{"compound": "rhombohedral scandium indium nitride (Sc4In3N7)", "space_group": "R3", "system": "O-for-N substitution (O_N) (site 2 of 3), site fraction 1/14", "method": "r2SCAN", "lattice constant a [Å]": 8.561, "lattice constant c [Å]": 7.920, "mean distance from the doped site to its 6 nearest neighbours [Å]": 2.336, "change in volume per atom [%]": 0.132}
{"compound": "monoclinic vanadium sulfide (V3S4)", "space_group": "C2/m", "method": "PBEsol", "remark": "not the ground state", "lattice constant a [Å]": 12.34, "lattice constant b [Å]": 3.180, "lattice constant c [Å]": 5.781, "density [g/cm³]": 4.549, "mean distance to the nearest neighbour [Å]": 2.325, "β of the conventional cell [°]": 115.2, "observed": "a = 12.599, b = 3.282, c = 5.867 Å (diffraction, on the paper's own axes)"}
{"compound": "cubic rhodium gallium antimonide (RhGaSb)", "space_group": "F-43m", "method": "r2SCAN", "lattice constant a [Å]": 6.126}
{"compound": "orthorhombic zirconium gallium carbide (Zr4GaC2)", "space_group": "Cmcm", "method": "r2SCAN", "lattice constant a [Å]": 3.424, "lattice constant b [Å]": 11.36, "lattice constant c [Å]": 11.87}
{"compound": "Al4PAs3", "space_group": "Pmn21", "method": "r2SCAN", "lattice constant a [Å]": 3.979, "lattice constant b [Å]": 15.93, "lattice constant c [Å]": 5.623}
{"compound": "hexagonal SrCaNI", "space_group": "P-6m2", "system": "Br-for-I substitution (Br_I) (next to 6 Ca), site fraction 1/8", "method": "r2SCAN", "lattice constant a [Å]": 3.895, "lattice constant c [Å]": 14.95, "mean distance from the doped site to its 6 nearest neighbours [Å]": 3.235, "change in volume per atom [%]": -1.144}
{"compound": "hexagonal Sr-Pd-Sn-Bi compound Sr3PdSn3Bi2", "space_group": "P-62m", "method": "r2SCAN", "lattice constant a [Å]": 8.226, "lattice constant c [Å]": 4.633, "density [g/cm³]": 6.993, "mean distance to the nearest neighbour [Å]": 3.111, "shortest distance between two atoms [Å]": 2.937}
{"compound": "tetragonal Ti-Au-Zn compound TiAu3Zn2", "space_group": "P4/mmm", "system": "Cu-for-Zn substitution (Cu_Zn), site fraction 1/8", "method": "r2SCAN", "lattice constant a [Å]": 3.075, "lattice constant c [Å]": 10.14, "mean distance from the doped site to its 14 nearest neighbours [Å]": 2.903, "change in volume per atom [%]": -0.654}